Computed values

At the rev-vdW-DF2 level, SnCd2SeTe2 [#156] (on the lattice of SnGe2SeTe2) shows a mean distance to the nearest neighbour of 2.982 Å and a mean distance from the Cd site to its first shell of neighbours of 2.984 Å.
According to HSE06, Sb3As [R-3m] (+3% biaxial strain in the (0001) plane) has a theoretical band gap of 0.0 eV.
At the MACE-MPA-0 (machine-learned potential) level, MoAg [#65] (+2% biaxial strain in the (100) plane, other dimensions held) shows an energy relative to the unstrained cell of 13.83 meV/atom and a mean in-plane stress, positive in tension of 6.332 GPa.
According to rigid-ion Morse (force field), SnSi2O6 [#5] (+1.8% shear strain between [001] and [010]) has an energy relative to the unstrained cell of 0.215 meV/atom and a shear stress of 0.262 GPa.
According to PBE, Zn2GaAl3O8 [#8] (-3% uniaxial strain along [001], other dimensions held) (remark: doubtful) has a hole mass (harmonic mean over directions) of 1.515 m_e.
According to PBE, Hf2Ti2AlN3 [#194] (+1% biaxial strain in the (0001) plane) has a volume of 13 Å³ per atom.
According to PBE, LaBiAl2O6 [#125] (remark: doubtful: it includes the strain energy of another functional's geometry) has an energy relative to the I-42m order of 3.687 meV/atom.
Measurements on unstrained Ta3Sn (A15, Pm-3n) find a band gap of 0 eV (a metal, no gap). At the r2SCAN level, A15 Ta3Sn (+2.4% biaxial strain in the (001) plane, other dimensions held) shows a theoretical band gap of 0.0 eV.
According to PET-OMat-S (machine-learned potential), Fe2Mn3 [#139] (remark: not the ground state) has a formation energy of 0.1 eV per atom.
At the PBEsol level, Li4NCl [#166] (-3% biaxial strain in the (0001) plane) (remark: without LO-TO splitting) shows a highest zone-center phonon of 638 cm⁻¹.
According to PBEsol, wurtzite Si0.5Ge0.5 has a shear modulus (Hill average) of 56.82 GPa, a Young's modulus (Hill average) of 138.2 GPa, an elastic constant C11 of 166.5 GPa, an elastic constant C12 of 45.40 GPa and an elastic constant C13 of 28.95 GPa.
At the PET-OMAD-S (machine-learned potential) level, Ga3AlB2N6 [#156] (remark: doubtful: it includes the strain energy of another functional's geometry) shows a formation energy of -0.2 eV per atom.
When Ni3Mn (Pm-3m) is measured, the volume is 11.60 Å³/atom (diffraction). According to PBEsol, Cu3Au-type Ni3Mn has a volume of 11 Å³ per atom.
According to rev-vdW-DF2, WNbO4 [#65] has a density of states within about 0.2 eV of the Fermi level of 0.504 states/eV per atom.
At the LDA level, IrPtCo2Cu2 [#156] (+1% uniaxial strain along [0001]) shows a magnetic moment of 0.6 μB per atom.
At the revTPSS level, Sr2TiNbO6 [#123] shows a density of states within about 0.2 eV of the Fermi level of 0.199 states/eV per atom.
According to SevenNet-0 (machine-learned potential), Mg5SnO6 [#8] has a volume of 13 Å³ per atom.
According to LDA, AlGeSiO6 [#3] (+1.6% biaxial strain in the (001) plane) has a density of states within about 0.2 eV of the Fermi level of 0.735 states/eV per atom, an energy relative to the unstrained cell of 2.423 meV/atom and a mean in-plane stress, positive in tension of 1.634 GPa.
At the PBE level, Ni6BPb2 [#189] shows a density of states at the Fermi level of 0.545 states/eV per atom.
According to PBEsol, SrBi3 [#221] (remark: doubtful) has a volume of 31 Å³ per atom.
At the PBEsol level, Zn6SeTe5 [#156] (+2% uniaxial strain along [1-100]) shows a mean transverse strain of -0.547 %.
In experiments on Sb2S3 (Pnma), the volume is 24.25 Å³/atom (173 K, diffraction). According to PET-OMat-S+D3(BJ) (machine-learned potential), antimony(III) sulfide [#12] has a volume of 24 Å³ per atom.
At the WC level, iron diboride [#191] (+2.4% uniaxial strain along [0001]) shows a magnetic moment of 0.2 μB per atom.
When EuAgAs (P63/mmc) is measured, the saturation moment per atom is 2.217 μB (single crystal, in a saturating field, in the basal plane, 2 K, dc magnetization at 9 T). According to PBEsol, EuAgAs [#194] has a magnetic moment of 2.3 μB per atom.